Simulation summary

formula  symmetry  method  volume [Å³/atom]  experiment
Ni8LaSr2CsP8  P4/nmm, #129  PBEsol  16.9  -
NbK4O4  P-421c, #114  r2SCAN  24.8  -
YLaSrSe4  I212121, #24  HSE06  26.1  -
AlMnB4  P6/mmm, #191  r2SCAN  8.4  -
CrAcO3  Pm-3m, #221  PBEsol  11.8  -
La4In3  R-3  r2SCAN  31.4  -
Li4RuBe12Al12  I-43m  r2SCAN  12.2  -
CuSrTeF  P4/nmm, #129  r2SCAN  20.7  -
GeS2  Pmc21, #26  r²SCAN+rVV10  23.0  GeS2 (I-42d): volume 22.88 Å³/atom (diffraction)
Pd4Mg4LiGeSb3  R3m, #160  PBEsol  18.8  -
CsCl-type GaCo  -  r2SCAN  11.7  volume 11.98 Å³/atom (diffraction)
MoBe4O7  P63mc, #186  r2SCAN  9.1  -
La3Sb2Te  Immm, #71  r²SCAN+rVV10  34.5  -
Pt3NaO6  Cmmm, #65  r2SCAN  11.6  -
InNb4Ti2Zr  P4/mmm, #123  r2SCAN  18.8  -
Ba15SrBi8Al8O48  R3m  r2SCAN  13.6  -